With r2SCAN+D3(BJ), we obtain for Y on the Hf site (next to 6 Se) in HfTaSe3Te [#6] (25% Y substitution) a lattice parameter along the a axis of 6.460 Å, a lattice parameter b of 3.695 Å, a lattice parameter c of 12.68 Å, a doped-site bond distance d_avg, averaged over the 6 nearest neighbours of 2.772 Å and a relative change in volume per atom of 2.420 %.
Calculations on MgCdIn4O8 [F-43m] with SevenNet-l3i5 (machine-learned potential) yield a formation energy from the elements of -1.66 eV/atom.
Calculations on a neutral Ge antisite on the Pt site (next to 2 Ge, 6 Pt and 2 Si) in ordered Pt2Ge0.25Si0.75 [#12] (24-atom cell, μ_i = μ_i(pure element)) with GGA-PBEsol yield a defect formation enthalpy ΔH_f of 2.28 eV.
With DFT-LDA, we obtain for Sc2AlN3(10-10) [#164] (5.4 Å thick film) an ionisation energy of 5.31 eV.
Calculations on GeS2(10-11) [#154] (8.0 Å thick film) with DFT-LDA yield an ionisation energy of 6.41 eV.
Calculations on GaNbO4(010) [#65] (13.4 Å thick film) with GGA-PBEsol yield an EA of 5.33 eV.
Calculations on GeSiC [C2/m] with GGA-PBEsol yield a density of states within about 0.2 eV of the Fermi energy of 0.074 states/eV per atom.
Calculations on WSSe [#160] with SevenNet-l3i5+D3(BJ) (machine-learned potential) yield a formation energy from the elements of -0.77 eV/atom.
Calculations on W2GeSi3 [Cmmm] with SevenNet-0 (machine-learned potential) yield a formation energy from the elements of -0.30 eV/atom.
Calculations on a 2D slab of CrTaTe4 [#31] (1-layer-thick film) with DFT-LDA (remark: doubtful: it includes the strain energy of another functional's geometry) yield a formation energy from the elements of -0.06 eV/atom.
With GGA-PBEsol, we obtain for CaMn2Ge2 [#139] a density of states within about 0.2 eV of the Fermi energy of 0.574 states/eV per atom, an electron spin polarization in an energy window around E_F of -27.77 % and a maximum local spin moment of 2.112 Bohr magnetons. Measurements on CaMn2Ge2 (I4/mmm) find an ordered moment of 2.7 μB (for Mn, 2 K, neutron diffraction).
Calculations on Ga2AlSb3(11-20) [#156] (8.8 Å thick film) with SCAN (remark: doubtful: it includes the strain energy of another functional's geometry) yield an E_surf of 0.60 J/m^2.
With HSE06 hybrid DFT, we obtain for TiSnSe4 [#156] a calculated widest gap in the density of states around E_F of 0.494 eV and a calculated HOMO-LUMO energy gap ΔE_HL of 0.494 eV.
Calculations on HfNb3N4 [#221] with LAK (remark: doubtful: it includes the strain energy of another functional's geometry) yield a ΔH_mix relative to HfN (Fm-3m) and NbN (Fm-3m) of -20.17 meV/atom.
Calculations on WC-type VN(11-20) (5.5 Å thick film) with RPBE yield a density of states within about 0.2 eV of the Fermi energy of 0.797 states/eV per atom.
Calculations on monoclinic Ga2O3(100) (17.9 Å thick film) with revPBE+D3(BJ) (remark: doubtful: it includes the strain energy of another functional's geometry) yield an E_surf of 0.81 J/m^2.